Computed values

In experiments on YRh2 (Fd-3m), the volume is 17.49 Å³/atom (diffraction). At the GGA-PBEsol level, YRh2 in Fd-3m shows a mean atomic volume of 17.2 A^3/atom.

At the PET-OMAD-S+D3(BJ) (machine-learned potential) level, TlGaSSe in P3m1 ((0001)-plane biaxial strain: +2.25%) shows a mean atomic volume of 25.0 A^3/atom.

At the MACE-MPA-0 (machine-learned potential) level, Ba2MnSnO6 in P-3m1 (ε_[0001] = -1%, uniaxial) shows a mean atomic volume of 15.6 A^3/atom.

When Au (Fm-3m) is measured, the volume is 16.96 Å³/atom (diffraction). At the GGA-PBEsol level, body-centered cubic Au shows a mean atomic volume of 17.1 A^3/atom.